Crystal  Symmetry  Case  Theory  Remark  Result  lab value
InSc2YN4  I-4m2  -  r2SCAN meta-GGA  -  hole mass (harmonic mean over directions) 0.426 m_e  -
AlGaIn2O4  P-3m1  -  DFT (PBEsol)  -  bulk modulus 153 GPa  -
half-Heusler NiScSb  -  -  DFT (PBEsol)  -  volume 18.3 Å³ per atom  -
CdHfO3  Pnma  -  DFT (PBEsol)  -  density 9.110 g/cm³; lattice constant a 5.650 Å; lattice constant c 5.489 Å  -
wurtzite SnC  -  biaxially strained by +1.5% in the (0001) plane, cell otherwise fixed  PW91  -  hole mass (harmonic mean over directions) 0.164 m_e  -
PbAs2S4  Pnma  P = 8 GPa  DFT (PBE)  -  volume 19.6 Å³ per atom  PbAs2S4 (Pnma) at ambient pressure: volume 23.16 Å³/atom (diffraction)
β-SnSe  -  under uniaxial strain of -2% in the [100] direction  rev-vdW-DF2  -  longest distance from Se to its first shell of neighbours 3.013 Å; mean transverse strain 0.623 %  -
Ta3SbO10  Pm  under uniaxial strain of +0.75% in the [010] direction  DFT (PBE)  -  energy relative to the unstrained cell 1.351 meV/atom; uniaxial stress, positive in tension 4.481 GPa  -
Sc2LaS4I  P4/mmm  -3% strain along the [100] axis, no transverse cell relaxation  HSE03  -  theoretical smallest direct gap 1.280 eV  -
NiPtMn6  P4/mmm  -  MACE-MPA-0 (machine-learned potential)  -  volume 12.5 Å³ per atom  -
Zn2SSe  P3m1  at 1 GPa  DFT (PBE)  -  lowest optical phonon at the zone centre (negative if imaginary) 45.38 cm⁻¹  -
ZrPdSn  F-43m  +1.5% biaxial strain in the (111) plane  DFT (PBE)  -  lowest optical phonon at the zone centre (negative if imaginary) 160.3 cm⁻¹  -
Bi2Sb2S3Te3  C2/m  -  PBE+D3(BJ)  -  volume 28.9 Å³ per atom  -
WSeTe  P6_3mc  under uniaxial strain of +1% in the [11-20] direction  GW (G₀W₀@PBE)  -  theoretical smallest direct gap 1.681 eV  -
YHF  F-43m  -  r2SCAN meta-GGA  -  volume 13.1 Å³ per atom  -
MgGeO3  R32  biaxially strained by +1.6% in the (11-20) plane, cell otherwise fixed  r2SCAN meta-GGA  -  mean electron mass 0.32 electron masses  -
LaPdCdCu  F-43m  -  DFT (PBEsol)  -  energy of formation -0.35 eV per atom  -
Ta2NbSbO10  Pm  +1% uniaxial strain along [100]  DFT (PBE)  -  longest distance from Ta to its first shell of neighbours 2.251 Å; mean transverse strain -0.139 %  -
Bi2GaIn  P3m1  -  DFT (PBEsol)  -  volume 34.8 Å³ per atom  -
Co2W  Fd-3m  -  SevenNet-0 (machine-learned potential)  -  volume 12.2 Å³ per atom  -
SnNbCa2O6  I4/m  P = 5 GPa  r2SCAN meta-GGA  -  change in volume -3.071 %  -
spinel Cr2ZnO4  -  (001) in-plane biaxial strain of -2.4%  r2SCANh  not the ground state  largest spin moment on one atom 2.440 μB  -
GaSnGe2  Pmm2  in the SnSiGe2 lattice  DFT (PBEsol)  -  theoretical band gap 0.00 eV  -
BiNaS2  P4/mmm  P = 2 GPa  PW91  -  volume 22.5 Å³ per atom  -
CaCu5-type LaNi5  P6/mmm  -  DFT-LDA  -  net moment 0.00 μB per atom  -
NbHfSi2  Pmmm  -  PET-OMat-S (machine-learned potential)  without LO-TO splitting  top optical phonon 371 cm⁻¹  -
Pd2CoFe  I-4m2  -  DFT (PBE)  -  volume 13.6 Å³ per atom  -
Pb2GeSn  P3m1  at 1 GPa  r2SCAN meta-GGA  -  volume 34.2 Å³ per atom  -
Sc4In3N7  R-3m  +2% biaxial strain in the (0001) plane  DFT (PBE)  -  strain normal to the (0001) plane -0.972 %  -
Nb4AsP3  C2  biaxially strained by +2.4% in the (001) plane, cell otherwise fixed  revTPSS  -  density of states within about 0.2 eV of the Fermi level 0.149 states/eV per atom  -
TaGaSr2O6  I4/m  -  GLLB-SC  -  theoretical smallest direct gap 6.782 eV  -
naquite (FeSi)  -  -  MACE-MPA-0 (machine-learned potential)  -  volume 10.7 Å³ per atom  -